* F5MgV (C2/c, No. 15): HSE06 highest spin moment of any atom 1.513 Bohr magnetons
* NiGa2S4, sheet: PBE highest spin moment of any atom 1.294 Bohr magnetons
* CrCl3, sheet: PBE highest spin moment of any atom 3.096 Bohr magnetons
* Ge3N8Si2Sn (Pm, No. 6), In at the Si position (InSi) (site 1 of 2), sublattice concentration 1/4: rSCAN highest spin moment of any atom 0.258 Bohr magnetons
* β-Si3N4 (P63/m), neutral N interstitial, 28-atom cell: PBEsol (remark: doubtful) highest spin moment of any atom 0.252 Bohr magnetons
* S4VW (P-6m2, No. 187): HSE06 highest spin moment of any atom 0.987 Bohr magnetons
* AuNi (R-3m, No. 166), neutral Ni vacancy (VNi), simulation box of 32 atoms: PBE highest spin moment of any atom 0.567 Bohr magnetons
* Sc2BiFeO6 (R3): SCAN highest spin moment of any atom 4.089 Bohr magnetons
* CdCuMg2O6Zn2 (Cm, No. 8): PBE+D3 highest spin moment of any atom 0.583 Bohr magnetons
* FeNiI4, sheet: PBE (remark: doubtful: the moment doesn't fit the electron count, so bands are partly filled on this k-mesh) highest spin moment of any atom 3.251 Bohr magnetons
* O8Ti3V (C2/m, No. 12): PBEsol highest spin moment of any atom 0.663 Bohr magnetons
* Mg3NiF8 (P2/m): PBE highest spin moment of any atom 1.773 Bohr magnetons
* (001) cubic GaS8V4 surface, slab thickness = 4.8 Å: r2SCAN highest spin moment of any atom 1.292 Bohr magnetons
* chromium thiobromide (Pmmn, No. 59), 2D slab, thickness 1 layer: rev-vdW-DF2 highest spin moment of any atom 2.884 Bohr magnetons
* cobaltous chloride, 2D slab: PW91 highest spin moment of any atom 2.539 Bohr magnetons
* chromium silicon tritelluride (R-3, No. 148): r2SCAN+rVV10 highest spin moment of any atom 3.360 Bohr magnetons [observed: ordered moment 2.86 μB (layered rhombohedral, single crystal, for Cr, 2 K, dc magnetization)]
* FeCuCo2Mn2Ni2 (P4mm): PBEsol highest spin moment of any atom 3.060 Bohr magnetons
* (001) epsilon-iron monosilicide surface (P213, No. 198), slab thickness = 8.8 Å: PBE highest spin moment of any atom 1.638 Bohr magnetons
* CdMnTe2 (P3m1), (11-20) surface, 6.8 Å film: PBE (remark: not the ground state) highest spin moment of any atom 4.699 Bohr magnetons
* Fe3MnN (R-3m, No. 166): PBEsol highest spin moment of any atom 3.496 Bohr magnetons
* YCrO3 (Pnma), (100) surface, 11.0 Å film: PBEsol (remark: not the ground state) highest spin moment of any atom 2.213 Bohr magnetons
* (010) Ca3MnO4 surface (C2/m, No. 12), slab thickness = 6.6 Å: PBE+U highest spin moment of any atom 4.510 Bohr magnetons
* NbO5V (Cm, No. 8), neutral O vacancy (Vac_O) (next to 1 Nb and 2 V), simulation box of 28 atoms: r2SCAN (remark: doubtful) highest spin moment of any atom 0.736 Bohr magnetons
* sodium ferrate(VI) (Cmcm, No. 63): PBE highest spin moment of any atom 1.180 Bohr magnetons